First-principles data

Task: estimate the r2SCAN+U result for Ca7Mn8Si17O48 (P1, triclinic).
Answer: calculated least direct gap 3.65 eV

Task: estimate the HSE06 result for Na3Bi2O6 (P2/c, monoclinic).
Answer: calculated least direct gap 1.41 eV

Q: What does HSE06 give for Al3AsS3 (Pmm2, orthorhombic)?
A: The calculated least direct gap is 2.74 eV.

Q: What does HSE06 give for Ba2In2Te3 (R-3m, rhombohedral)?
A: The calculated least direct gap is 1.70 eV and the calculated band gap with spin-orbit coupling is 1.18 eV.

Task: estimate the HSE06 result for Sr6Nb2O11 (P1).
Answer: calculated least direct gap 5.13 eV

Experiment gives Ga2O3 (C2/m) a smallest direct gap of 4.76 eV (β, monoclinic), a band gap of 4.9 eV (bulk) and a density of 5.88 g/cm³ (β, X-ray density).
Q: What does HSE06 give for monoclinic gallium oxide?
A: The calculated least direct gap is 4.17 eV, the calculated band gap with spin-orbit coupling is 4.17 eV, the density is 5.91 g/cm³ and the energy above competing phases is -267 meV/atom.

Q: What does HSE06 give for GaV3O9 (C2/c, monoclinic)?
A: The calculated least direct gap is 3.99 eV.

Q: What does HSE06 give for AgTa3V2O13 (C2, monoclinic)?
A: The calculated least direct gap is 3.83 eV.

Task: estimate the r2SCAN result for (H3O)3Cd3(HCl)3I6ClF2 (Cm, monoclinic).
Answer: calculated least direct gap 2.72 eV and calculated band gap with spin-orbit coupling 2.50 eV

Task: estimate the HSE06 result for TlBa2F7 (P21/c, monoclinic).
Answer: calculated least direct gap 5.71 eV

Measurements on MnO2 (pyrolusite, P42/mnm) find a band gap of 0.25 eV.
Q: What does r2SCAN+rVV10 give for 1T-MnO2 (P-3m1)?
A: The calculated least direct gap is 2.28 eV.

Task: estimate the HSE06 result for Hf7O8N4 (P-1, triclinic).
Answer: calculated least direct gap 4.05 eV

Q: What does HSEsol give for Cs16Ag7Bi8InBr48 (R3)?
A: The calculated least direct gap is 2.26 eV, the calculated band gap with spin-orbit coupling is 1.80 eV, the density is 4.96 g/cm³ and the energy above competing phases is 24 meV/atom.

Task: estimate the HSE06 result for Rb2CdO2 (Pbcn, orthorhombic).
Answer: calculated least direct gap 2.77 eV

Q: What does HSE06 give for Ge3As2Te6 (Cm, monoclinic)?
A: The calculated least direct gap is 0.59 eV.

Task: estimate the r2SCAN result for LiCa3YMg3SeS7 (Pm, monoclinic).
Answer: calculated least direct gap 2.70 eV

Task: estimate the HSE06 result for Mg9W4Mo4(OH)2N16 (P-3m1, trigonal).
Answer: calculated least direct gap 2.13 eV and calculated band gap with spin-orbit coupling 0.88 eV

Task: estimate the HSE06 result for HgSc2F6 (Fd-3m, cubic).
Answer: calculated least direct gap 4.46 eV

Task: estimate the HSE06 result for SrZrN2 (P4/nmm, tetragonal).
Answer: calculated least direct gap 2.31 eV and calculated band gap with spin-orbit coupling 2.28 eV

Q: What does HSE06 give for CdBe2S3 (Cmc21, orthorhombic)?
A: The calculated least direct gap is 4.23 eV and the density is 3.64 g/cm³.

Q: What does r2SCAN give for RbLuO2 (P63/mmc, hexagonal)?
A: The calculated least direct gap is 4.09 eV.

Q: What does HSE06 give for PtAlTe (P21/c, monoclinic)?
A: The calculated least direct gap is 1.08 eV.

Experiment gives SiO2 (P42/mnm) an optical gap of 8.75 eV (single crystal, 290 K, optical absorption threshold).
Q: What does HSE06 give for SiO2 (silica) (C2/m, monoclinic)?
A: The calculated least direct gap is 7.34 eV.

Q: What does HSE06 give for Wadsley–Roth Nb9VO25?
A: The calculated least direct gap is 3.72 eV and the calculated band gap with spin-orbit coupling is 3.51 eV.

Q: What does r2SCAN give for AuGeTeO6 (C2, monoclinic)?
A: The calculated least direct gap is 0.99 eV.

As measured, MgAl2S4 (Pnma) has an optical gap of 4.33 eV (at 13 K, by optical absorption, on a single crystal).
Task: estimate the HSE06 result for MgAl2S4 (P4122).
Answer: calculated least direct gap 3.43 eV

Q: What does r2SCAN+rVV10 give for NaThAgPo3 (Pnma, orthorhombic) (spin-restricted)?
A: The calculated least direct gap is 1.19 eV.

Task: estimate the HSE06 result for KZnF3 (P63/mmc).
Answer: calculated least direct gap 6.71 eV

Q: What does HSE06 give for Zn2GaSbN4 (Pmn21)?
A: The calculated least direct gap is 1.76 eV.

Q: What does HSE06 give for KNaGa2O4 (C2)?
A: The calculated least direct gap is 4.54 eV, the calculated band gap with spin-orbit coupling is 4.54 eV, the density is 3.91 g/cm³ and the energy above competing phases is 16 meV/atom.

Task: estimate the r2SCAN+rVV10 result for Ba2FeO3I (P4/nmm).
Answer: calculated least direct gap 1.86 eV

In the lab, FeGaO3 (rhombohedral, R3c) shows a band gap of 2.26 eV (film, nanostructure, UV-vis absorption).
Q: What does r2SCAN+U+rVV10 give for LiNbO3-type gallium ferrite?
A: The calculated least direct gap is 2.77 eV.